Simulation summary

At the r2SCAN level, YbTaO4 (space group P2/c) shows a spontaneous magnetization of 0.16 T. Experimentally, it has a saturation moment per atom of 0.249 μB (M' monoclinic, powder, isothermal magnetization up to 14 T).
According to r²SCAN+U, MoU3Cs2O12 (space group #166) has a spontaneous magnetization of 0.071 T.
According to r2SCAN, PuKGeO5 (space group #15) has a spontaneous magnetization of 0.28 T.
At the r²SCAN+rVV10 level, C24H32N10NiO10 (space group P-1) shows a spontaneous magnetization of 0.034 T.
At the r2SCAN level, NiTiZr4 (space group #124) shows a spontaneous magnetization of 0.10 T and a spin polarisation P(E_F) of 22 %.
At the r2SCAN level, KAm2F8 (space group C2/m) shows a spontaneous magnetization of 0.77 T and a spin polarisation P(E_F) of 100 %.
According to r2SCAN, CrTa14Ti (space group #65) has a spontaneous magnetization of 0.004 T and a spin polarisation P(E_F) of -5 %.
At the r2SCAN level, RhNa6F12 (space group #2) shows a spontaneous magnetization of 0.13 T.
According to r2SCAN, C15 Ir2Eu has a spontaneous magnetization of 1.30 T and a spin polarisation P(E_F) of 75 %.
According to r²SCAN+U, FeEu2SbO6 (space group #12) has a spontaneous magnetization of 0.83 T and a spin polarisation P(E_F) of 100 %.
At the r2SCAN level, Ti2PuLi3Se6 (space group #12) shows a spontaneous magnetization of 0.33 T and a spin polarisation P(E_F) of 100 %.
According to r2SCAN, Pd3CrTi4 (space group #123) has a spontaneous magnetization of 0.28 T and a spin polarisation P(E_F) of 5 %.
According to r²SCAN+rVV10, NpInSr2S6 (space group #14) has a spontaneous magnetization of 0.095 T.
At the r²SCAN+rVV10 level, Rb2U2VS6 (space group C2/m) shows a spontaneous magnetization of 0.27 T and a spin polarisation P(E_F) of 100 %.
At the r2SCAN level, CrMg2PuH8 (space group #164) shows a spontaneous magnetization of 0.43 T and a spin polarisation P(E_F) of 100 %.
At the r2SCAN level, Y2ScGe2 (space group P4/mbm) shows a spontaneous magnetization of 0.055 T and a spin polarisation P(E_F) of 1 %.
At the r2SCAN level, Y2ZnSn (space group P21/m) shows a spontaneous magnetization of 0.070 T and a spin polarisation P(E_F) of 20 %.
According to r2SCAN, BiSnSc4O (space group #63) has a spontaneous magnetization of 0.008 T and a spin polarisation P(E_F) of 1 %.
At the r2SCAN level, Ba8SrCa2 (space group C2/m) shows a spontaneous magnetization of 0.003 T and a spin polarisation P(E_F) of -6 %.
According to r2SCAN, MnCuKSe3 (space group #11) has a spontaneous magnetization of 0.26 T and a spin polarisation P(E_F) of 73 %.
At the r2SCAN level, LaSrGe2 (space group #26) shows a spontaneous magnetization of 0.078 T and a spin polarisation P(E_F) of 16 %.
According to r2SCAN, Pt6NiMo (space group #123) has a spontaneous magnetization of 0.040 T and a spin polarisation P(E_F) of 13 %.
At the r2SCAN level, Au2Pd6Mn (space group #12) shows a spontaneous magnetization of 0.46 T and a spin polarisation P(E_F) of -30 %.
At the r²SCAN+rVV10 level, PuTlRb2Se4 (space group #10) shows a spontaneous magnetization of 0.22 T and a spin polarisation P(E_F) of 38 %.
At the r2SCAN level, RuTi6As2 (space group #189) shows a spontaneous magnetization of 0.11 T and a spin polarisation P(E_F) of -10 %.
At the r²SCAN+rVV10 level, C22H36CoN6O12 (space group P-1) shows a spontaneous magnetization of 0.054 T.
According to r2SCAN, MgY3La4 (space group #123) has a spontaneous magnetization of 0.054 T and a spin polarisation P(E_F) of 22 %.
According to r2SCAN, PuMnAg2O6 (space group #148) has a spontaneous magnetization of 0.49 T.
At the r2SCAN level, Sn3GaTi12 (space group #47) shows a spontaneous magnetization of 0.12 T and a spin polarisation P(E_F) of 21 %.
At the r2SCAN level, MnHgCu2Se4 (space group #121) shows a spontaneous magnetization of 0.19 T and a spin polarisation P(E_F) of 100 %.
According to r2SCAN, PuRb3F6 (space group #14) has a spontaneous magnetization of 0.27 T.
At the r²SCAN+rVV10 level, Cu(C3H4O3N)2·2H2O (space group #2) shows a spontaneous magnetization of 0.047 T.